First-principles data

With DFT-r2SCAN, we obtain for K$_{2}$CrO$_{4}$ (Pnma, #62) a lattice constant a of 7.632 Å, a lattice constant b of 5.857 Å and a lattice constant c of 10.349 Å. Measurements on K2CrO4 (Pnma) find a = 7.663, b = 5.922, c = 10.388 Å (diffraction, on the paper's own axes).
Calculations on rock-salt TiN (Fm-3m) with DFT-PBEsol yield an isotropic shear modulus of 202 GPa, an isotropic Young's modulus of 497 GPa, an isotropic Poisson's ratio of 0.226, an elastic constant C11 of 648 GPa, an elastic constant C12 of 129 GPa and an elastic constant C13 of 129 GPa. Experiment gives it a shear modulus of 173 GPa (Brillouin scattering), a Young's modulus of 440 GPa, a Poisson's ratio of 0.19 (polycrystal, 298 K), a C11 of 625 GPa (cubic) and a C12 of 171 GPa (cubic).
Calculations on MnAl2O4 spinel (Fd-3m) with DFT-HSE06 yield a theoretical band gap of 4.61 eV.
With HSE06+D3, we obtain for Tl2TeI6 (P21/c) a volume of 38.3 Å³ per atom. In the lab, it shows a volume of 40.12 Å³/atom (diffraction).
Calculations on cubic CaTiO3 (Pm-3m) with revTPSS yield a formation energy of -3.15 eV per atom. In the lab, CaTiO3 (Pnma) shows a formation enthalpy of -1661 kJ/mol, or -3.442 eV/atom (298 K, Kubaschewski's thermochemical tables).
With DFT-r2SCAN, we obtain for natisite-type Li$_{2}$TiGeO$_{5}$ (cell and ions relaxed in r2SCAN+rVV10) an electronic permittivity of 3.52.
Calculations on chalcopyrite ZnGeP2 (I-42d) (on the r2SCAN structure) with r2SCAN with independent particles and HSE06's gap (remark: at long wavelengths) yield a refractive index of 3.16 and a birefringence of 0.0217. Experimentally, it has a refractive index of 3.1 (chalcopyrite, mid-infrared) and a size of the birefringence of 0.039 (single crystal, positive (ne > no)).
With LAK, we obtain for CdSnP$_{2}$ chalcopyrite a lattice constant a of 6.025 Å and a lattice constant c of 11.763 Å. In experiments on CdSnP2 (I-42d), a = 5.9, c = 11.518 Å (chalcopyrite, 298 K).
With PBE0, we obtain for srebrodolskite (Ca$_{2}$Fe$_{2}$O$_{5}$) a lattice constant a of 5.440 Å, a lattice constant b of 14.681 Å and a lattice constant c of 5.586 Å. When it is measured, a = 5.429, b = 14.771, c = 5.559 Å (diffraction, on the paper's own axes).
Calculations on orthorhombic PdSe$_{2}$ (with r2SCAN cell and atomic positions) with CAM-B3LYP yield a theoretical band gap of 3.62 eV. In the lab, it shows a band gap of 0.4 eV (orthorhombic, polycrystal, thermal gap, p-type).
With r2SCAN with independent particles and G0W0's gap, we obtain for alpha-Al2O3 (R-3c) (on the r2SCAN structure) an electronic permittivity of 2.75. In experiments on it, the electronic permittivity is 3.1 (single crystal, 300 K).
With r2SCAN0, we obtain for InAs an elastic constant C33 of 93.2 GPa, an elastic constant C44 of 43.0 GPa and an elastic constant C66 of 43.0 GPa. In the lab, it shows a C44 of 39.6 GPa (cubic ZnS structure).
Calculations on AlOCl (Pmmn) with DFT-PBEsol yield a lattice constant a of 3.139 Å, a lattice constant b of 3.638 Å and a lattice constant c of 8.344 Å. When it is measured, a = 3.61, b = 3.62, c = 7.67 Å (diffraction, on the paper's own axes).
With r2SCAN+rVV10, we obtain for perovskite KMgF$_{3}$ (Pm$\bar{3}$m, #221) a bulk modulus of 81 GPa. In the lab, it shows a bulk modulus of 75.6 GPa (perovskite, single crystal, 298 K, adiabatic, ultrasonic pulse).
With r2SCAN, corrected for spin-orbit coupling, we obtain for Bi$_{2}$MoO$_{6}$ (P2$_{1}$/c, #14) a theoretical least direct gap of 2.84 eV.
With PBE0, we obtain for TiOCl (Pmmn, #59) a theoretical band gap of 3.09 eV. In the lab, TiOCl (Pmmn) shows a band gap of 1.8 eV.
With DFT-PBEsol, we obtain for ScCl$_{3}$ (R$\bar{3}$, #148) a volume of 27.5 Å³ per atom. As measured, it has a volume of 26.11 Å³/atom (293 K, diffraction).
Calculations on LiYF$_{4}$ (I4$_{1}$/a, #88) with revPBE yield an isotropic shear modulus of 31.0 GPa, an isotropic Young's modulus of 81.0 GPa, an isotropic Poisson's ratio of 0.307, an elastic constant C11 of 109 GPa, an elastic constant C12 of 42.5 GPa and an elastic constant C13 of 49.0 GPa. In the lab, it shows a shear modulus of 32 GPa, a Young's modulus of 75 GPa (tetragonal, single crystal, 300 K), a Poisson's ratio of 0.32, a C11 of 121 GPa (single crystal), a C12 of 60.9 GPa (single crystal) and a C13 of 52.6 GPa (ultrasonic).
With DFT-r2SCAN, we obtain for cementite (Fe$_{3}$C) a net magnetic moment of 1.75 μB per atom. In the lab, it shows a saturation moment per atom of 1.2 μB (cementite, 291 K, average per Fe atom at 18 C).
Calculations on orthorhombic PtSi (Pnma, #62) with B3LYP yield a formation energy of -0.63 eV per atom. Experiment gives it a formation enthalpy of -120 kJ/mol (298.15 K).
Calculations on tetragonal PtS with vdW-DF3-opt2 yield a lattice constant a of 3.493 Å and a lattice constant c of 6.134 Å. In experiments on PtS (P42/mmc), a = 3.47, c = 6.12 Å (cooperite).
Calculations on KBaB5O9 (P21/c) with LAK yield a formation energy of -2.71 eV per atom.
Calculations on TiRh (P4/mmm, #123) with PBE+D3 yield a spin moment of Ti of 0.00 μB.
With LAK, we obtain for chalcopyrite CdSnAs$_{2}$ a longitudinal speed of sound of 4.00 km/s, a transverse speed of sound of 2.23 km/s and a Debye temperature of 236 K. As measured, CdSnAs2 (I-42d) has a transverse speed of sound of 2.06 km/s and a Debye temperature of 234 K (chalcopyrite, calorimetric, 0 K value, low-temperature specific heat).
Calculations on Li$_{2}$ZnGe (F$\bar{4}$3m, #216) with r2SCAN0 yield a formation energy of -0.39 eV per atom.
Calculations on Sr$_{2}$CdGe$_{2}$OS$_{6}$ (P$\bar{4}$2$_{1}$m, #113) with B3LYP yield a lattice constant a of 9.819 Å and a lattice constant c of 6.353 Å. Experiment gives Sr2CdGe2OS6 (P-421m) a = 9.573 Å (tetragonal).
With B3LYP, we obtain for CeRhIn$_{5}$ (P4/mmm, #123) a volume of 25.1 Å³ per atom.
Calculations on GdScS$_{3}$ (Pnma, #62) with BLYP yield a formation energy of -2.09 eV per atom.
Calculations on Ba(N$_{3}$)$_{2}$ (P2$_{1}$/m, #11) with HSEsol yield a formation energy of -0.19 eV per atom. Measurements on Ba(N3)2 (P21/m) find a formation enthalpy of -22.3 kJ/mol (298.15 K).
With r2SCAN0, we obtain for ZnSe a theoretical band gap of 3.41 eV. As measured, ZnSe (F-43m) has a band gap of 2.58 eV (298 K).
Calculations on triclinic CuWO$_{4}$ with optB86b-vdW yield an elastic constant C33 of 180 GPa, an elastic constant C44 of 71.2 GPa and an elastic constant C66 of 72.0 GPa.
With revTPSS, we obtain for Rb$_{3}$Nb$_{2}$AsSe$_{11}$ (Cc, #9) a volume of 30.4 Å³ per atom. Experiment gives it a volume of 29.12 Å³/atom (diffraction).